DFT results

| compound | space group | system | theory | remark | result | lab value |
|---|---|---|---|---|---|---|
| Zn3CdSe3Te | Pmm2, No. 25 | - | HISS+SOC | - | computed smallest direct gap 1.936 eV; hole mass (harmonic mean over directions) 0.279 m_e; shear modulus (Hill average) 26.01 GPa; Young's modulus (Hill average) 68.13 GPa; Poisson's ratio (Hill average) 0.310; longitudinal speed of sound in a polycrystal 4.149 km/s | - |
| BiSb3O8 | C2, No. 5 | - | hybrid DFT (HSE06) | - | computed smallest direct gap 3.890 eV | - |
| AuPO4 | C2/c, No. 15 | - | r2SCANh | - | computed smallest direct gap 3.084 eV | - |
| magnesite (MgCO3) | R-3c, No. 167 | at 10 GPa | DFT (LDA) | - | computed smallest direct gap 5.603 eV | - |
| wurtzite CdS | P63mc, No. 186 | +2% uniaxial strain along [11-20], other dimensions held | TASK | - | computed smallest direct gap 2.657 eV | unstrained CdS (P63mc): band gap 2.42 eV |
| TiPtSi (titanium platinum silicide) | F-43m, No. 216 | - | DFT (r2SCAN) | - | computed smallest direct gap 2.061 eV | - |
| MgTe (magnesium telluride) | R3m, No. 160 | at 1.5 GPa | LC-ωPBE | - | computed smallest direct gap 8.047 eV | MgTe (F-43m) at ambient pressure: band gap 3.6 eV |
| SrThBr6 | R-3 | - | B1WC | - | computed smallest direct gap 5.489 eV | - |
| AcLiPH | P4/nmm, No. 129 | - | DD-r2SCANH | - | computed smallest direct gap 1.543 eV | - |
| SnHgCu2S2Te2 | Fmm2, No. 42 | - | hybrid DFT (HSE06) | doubtful | computed smallest direct gap 0.370 eV | - |
| Sn2Be2P3As | C2, No. 5 | +2.4% biaxial strain in the (001) plane, other dimensions held | DFT-PBEsol | - | computed smallest direct gap 0.867 eV | - |
| Ca2CdO3 (calcium cadmium oxide) | P-3m1, No. 164 | on the lattice of Ca2MgO3 | DD-RSH-CAM | - | computed smallest direct gap 6.209 eV | - |